Calculated properties

OFR2 run on tetragonal NiTeO (P4/nmm) (remark: doubtful: a missing or small moment may come from starting with too little spin, or none) finished: calculated band gap = 0.00 eV
DFT (r2SCAN) run on orthorhombic SnInNi (Ima2) finished: formation energy = -0.10 eV per atom
DFT (PBEsol) run on yavapaiite-type BaGeP2O8 (C2/m) finished: shear modulus (Hill average) = 50.65 GPa, Young's modulus (Hill average) = 124.9 GPa, Poisson's ratio (Hill average) = 0.233, longitudinal speed of sound in a polycrystal = 5.840 km/s, transverse speed of sound in a polycrystal = 3.446 km/s
DFT (r2SCAN) run on orthorhombic GaNi4Hf (Cmmm) finished: electron-phonon coupling constant λ = 0.294, electrons' mean free path at 300 K = 7.026 nm
MS1 run on tetragonal InAgPt2 (P4/mmm) finished: calculated band gap = 0.00 eV
DFT (LDA) run on orthorhombic Al3Ga2P3As2 (Imm2) (remark: doubtful: it includes the strain energy of another functional's geometry) finished: formation energy = -0.47 eV per atom
GW (G0W0@HSE06) run on rhombohedral CuLiF2 (R-3m) finished: calculated smallest direct gap = 4.996 eV
DFT (r2SCAN) run on cubic IrAsSe (P2_13) finished: formation energy = -0.61 eV per atom
DFT (LDA) run on Ba2SrO3 (Cmcm), at 6 GPa finished: calculated band gap = 2.49 eV
PET-OMat-S (machine-learned potential) run on trigonal ZrAg2P2 (P-3m1) finished: bulk modulus = 101 GPa
hybrid DFT (HSE06) run on Ta5W (Cmmm) finished: volume = 17.7 Å³ per atom
DFT (PBEsol) run on cubic Zn6GeO8 (Fm-3m) finished: birefringence (extraordinary less ordinary index) = 0.000
r2SCAN+rVV10 run on monoclinic VAlGaInAs4 (Pm) finished: largest spin moment on one atom = 1.967 μB
DFT (PBEsol) run on orthorhombic CuPtY2 (Amm2), on the lattice of La2PtCu finished: density of states within about 0.2 eV of the Fermi level = 0.716 states/eV per atom, mean Fermi velocity = 3.668 10⁵ m/s
PBEsol+D3(BJ) run on orthorhombic Cd2Mg2S3Te (Cmmm) finished: density of states within about 0.2 eV of the Fermi level = 0.095 states/eV per atom
N12 run on monoclinic MoNb3W4 (Cm) finished: volume = 16.3 Å³ per atom
DFT (PBEsol) run on tetragonal Al2GaZr (I4/mmm), at 15 GPa (remark: without LO-TO splitting) finished: highest zone-center phonon = 363 cm⁻¹
PET-OMAD-S (machine-learned potential) run on tetragonal NiMgP (P4/nmm) finished: volume = 13.9 Å³ per atom
rVV10 run on tetragonal Nb4Ti4SeS3 (I4mm) finished: formation energy = -0.89 eV per atom
MACE-MPA-0 (machine-learned potential) run on Cu2CdPbS2Te2 (Fmm2), at 2 GPa finished: lowest optical phonon at the zone centre (negative if imaginary) = 41.68 cm⁻¹
SG4 run on rhombohedral CdS (R3m) (remark: doubtful) finished: mean electronic relative permittivity = 6.180, long-wavelength refractive index (mean over directions) = 2.486; vs expt.: CdS (P63mc): refractive index = 2.34 (at 1064 nm); CdS (wurtzite, P63mc): electronic permittivity = 5.2 (averaged)
optB88-vdW run on Ba2GeSiN4 (I-4) finished: hole mass (harmonic mean over directions) = 1.167 m_e
AM05 run on cubic Hg3MgO4 (P-43m) finished: volume = 16.2 Å³ per atom
DFT (r2SCAN) run on hexagonal HfSiC2 (P6_3mc) finished: hole mass (harmonic mean over directions) = 0.503 m_e
DFT (PBEsol) run on orthorhombic Nb5TaAs2P4 (Imm2) finished: bulk modulus = 196 GPa
PET-MAD-S 1.6+D3(BJ) (machine-learned potential) run on trigonal HgB2C8N8 (P-3m1), -1.5% biaxial strain in the (0001) plane finished: energy relative to the unstrained cell = 0.685 meV/atom, mean in-plane stress, positive in tension = -0.451 GPa
hybrid DFT (HSE06) run on monoclinic SnZnLi2S2Se2 (C2) finished: electron effective mass = 0.24 electron masses
hybrid DFT (HSE06) run on cubic double perovskite NbAlSr2O6, +3% biaxial strain in the (111) plane, other dimensions held finished: calculated smallest direct gap = 4.376 eV, energy relative to the unstrained cell = 27.20 meV/atom, mean in-plane stress, positive in tension = 11.95 GPa
WC run on Ti2TaC2 (C2/c) finished: density of states within about 0.2 eV of the Fermi level = 0.461 states/eV per atom
SevenNet-0 (machine-learned potential) run on tetragonal CuCaO2 (P4/mmm), +1% uniaxial strain along [100] finished: volume = 12.1 Å³ per atom
PET-MAD-S 1.6+D3(BJ) (machine-learned potential) run on β-WSi2, +2% biaxial strain in the (10-10) plane finished: volume = 13.5 Å³ per atom; vs expt.: unstrained WSi2 (I4/mmm): volume = 13.48 Å³/atom (diffraction)
AM05 run on tetragonal AlAgZr2 (P4/mmm), +1.5% uniaxial strain along [110] finished: mean Fermi velocity = 3.601 10⁵ m/s, energy relative to the unstrained cell = 1.443 meV/atom, uniaxial stress, positive in tension = 1.674 GPa